CaPt2Al (space group R-3m) by DFT (r2SCAN) -> energy of formation -1.0 eV/atom
tetragonal silver tetraiodomercurate by DD-r2SCANH with spin-orbit coupling -> excess of the least direct gap over the band gap by DD-r2SCANH 0.00 eV
cadmium silicon phosphide (space group I-42d) by DFT (r2SCAN) -> density 3.96 g/cm³, energy above competing phases -114 meV/atom, cohesive energy 3.42 eV/atom; vs lab value: density = 4 g/cm³ (chalcopyrite)
uranyl selenite (space group P21/m) by DFT-PBE -> net moment 0.0 μB/atom
Pd2GaSn (space group P21) by DFT (r2SCAN) -> density 9.98 g/cm³, energy above competing phases 88 meV/atom, cohesive energy 4.07 eV/atom, states at Fermi level 0.34 per eV per atom
GdNiIr4 (space group Pmmm) by DFT (r2SCAN) -> bulk modulus 239 GPa
Br4 I2 Pd1 Rb2 (space group I4/mmm) by r2SCAN+rVV10 -> volume 33 Å³/atom; vs lab value: volume = 35.45 Å³/atom (diffraction)
Fe1 Mn1 Pd5 Zr1 (space group I4mm) by DFT (r2SCAN) -> volume 15 Å³/atom
Ag3 As1 Se3 (space group R3c) by r2SCAN+D4 -> net moment 0.0 μB/atom
Co1 Fe1 O4 V1 (space group Imma) by r2SCAN+U -> volume 11 Å³/atom
B2 Ho4 O9 (space group C2) by DFT-PBE -> density 7.10 g/cm³, energy above competing phases 37 meV/atom
Mn2AgAsSe (space group Cm) by r2SCAN+rVV10 -> calculated band gap 0.9 eV
ThSiO4 (space group I41/amd), temperature: 1200 by PET-MAD corrected by r2SCAN -> difference between the largest and the smallest expansion along the cell's axes, from 300 K to 1200 K, in dynamics under a potential corrected by DFT 3.1 10⁻⁶/K, size of the mean linear thermal expansion from 300 to 1200 K 4.5 10⁻⁶/K
Ge1 Rh1 Ti1 (space group F-43m) by DFT (r2SCAN) -> energy of formation -0.7 eV/atom
Bi7 F11 O5 (space group C2) by r2SCAN+rVV10 -> net moment 0.0 μB/atom
Cs3 Ni1 O6 (space group P-1) by r2SCAN+U -> density 4.05 g/cm³, energy above competing phases 11 meV/atom
Na1 Nb1 Se2 (space group R3m) by DFT (r2SCAN) -> energy of formation -1.2 eV/atom
C2 Cr2 V1 (space group Cmcm) by DFT-PBE -> density 6.44 g/cm³, energy above competing phases 84 meV/atom, cohesive energy 6.07 eV/atom, states at Fermi level 0.76 per eV per atom
GdHg2 (space group P6/mmm) by r2SCAN+rVV10 -> energy of formation -0.5 eV/atom
As2 O3 Se2 Sr2 (space group C2) by DFT (r2SCAN) -> volume 21 Å³/atom
Bi1 Li2 Na1 (space group Fm-3m) by hybrid DFT (HSE06) -> calculated least direct gap 1.09 eV, density 4.88 g/cm³, energy above competing phases -12 meV/atom
Cr1 Fe1 Mn1 O4 (space group Imma) by DFT (r2SCAN) -> net moment 0.4 μB/atom; vs lab value: Cr1 Fe1 Mn1 O4 (spinel, Fd-3m): saturation moment per atom = 0.0357 μB
cesium silver bismuth chloride (space group P4/mmm) by HSEsol -> energy of formation -1.4 eV/atom
Ag1 I4 Mg1 Rb1 (space group I222) by r2SCAN+rVV10 -> energy above competing phases 22 meV/atom